r2SCAN+U gives K3MnF6 [P21/c] a m*_DOS (electrons) of 11 m_0, a Nc at 300 K of 9.2e+20 per cm³, a separation between the lowest conduction band and the next one of the same spin of 0.00 eV, an E_CBM(opposite spin) − E_CBM of 2.08 eV, a valence-band hole effective mass of 10 m_0 and a DOS effective mass m*_DOS (holes) of 12 m_0. r2SCAN meta-GGA predicts that Y11Ru4In9 [Cmmm] has a Vzz(Ru) of 6.21 ×10²¹ V/m², a η of the EFG at Ru of 0.63, a size of the Ru NMR quadrupolar coupling CQ of 69.1 MHz and a highest Ru NQR frequency of 19.4 MHz. r2SCAN+rVV10 gives Cl8LaTl5 [I-4, no. 82] a Tl 6s orbital occupancy per atom of 1.9, a centre of gravity of the occupied Tl 6s states with respect to the top of the valence band of -3.02 eV, a Tl 6p orbital occupancy per atom of 0.8, a La 5d orbital occupancy per atom of 1.5, a La 4f orbital occupancy per atom of 0.2 and a centre of gravity of the occupied La 4f states with respect to the top of the valence band of -1.63 eV. HSE06 hybrid DFT gives SrCd2Br6·8H2O [P21212, no. 18] a computed minimum direct energy gap of 4.47 eV and a computed band gap including spin-orbit coupling of 4.24 eV. r2SCAN+rVV10 gives KTlZnBr4 [P21/m] a conduction-band effective mass of 0.90 m_0. r2SCAN+rVV10 predicts that C2H12ClNNa2O8P2 [P21/m, no. 11] has a Vzz(P) of 3.72 ×10²¹ V/m², a η of the EFG at P of 0.72, a Vzz(N) of 2.90 ×10²¹ V/m², a η of the EFG at N of 0.00, a size of the N NMR quadrupolar coupling CQ of 1.43 MHz and a highest N NQR frequency of 1.08 MHz. r2SCAN meta-GGA predicts that AlGe2Y2 [Immm, no. 71] has an unscreened Drude plasma frequency ħω_p of 4.45 eV, a minimum unscreened ħω_p over polarizations of 3.20 eV, a lowest bulk plasmon energy of 14.99 eV, a solar absorptance αs (opaque) of 47 %, a visible transmittance T_vis at a film thickness of 10 nm of 26 % and an energy width ΔE of the hyperbolic window of 0.00 eV. r2SCAN meta-GGA predicts that Ca2SnGe2 [P4/mbm] has a bare plasma frequency ωpl of 4.06 eV, a r.m.s. Fermi speed of 6.29 ×10⁵ m/s, an electrical resistivity times electron MFP of 20.2 ×10⁻¹⁶ Ω m², a plasma frequency along the direction where it is lowest of 3.31 eV, a largest principal plasma frequency of 4.38 eV and a ρλ along the most favorable axis of 18.2 ×10⁻¹⁶ Ω m². r2SCAN meta-GGA gives Mn5SiV4 [P4/mmm, no. 123] a volume dependence of the magnetic moment, ∂ln m/∂ln V of 1.71 and a hydrostatic bulk modulus of 100 GPa. r2SCAN meta-GGA predicts that CaTeO4 [P21/c] has a C46 of -38.3 GPa. HSE06 hybrid DFT gives grumiplucite (Bi2HgS4) a computed band gap of 1.70 eV. Experimentally, it has a band gap of 1.41 eV (powder, diffuse reflectance). r2SCAN meta-GGA predicts that B12H12Sc [C2/c, no. 15] has a B–H nearest-neighbor distance of 1.18 Å and a Sc–H nearest-neighbor distance of 2.14 Å.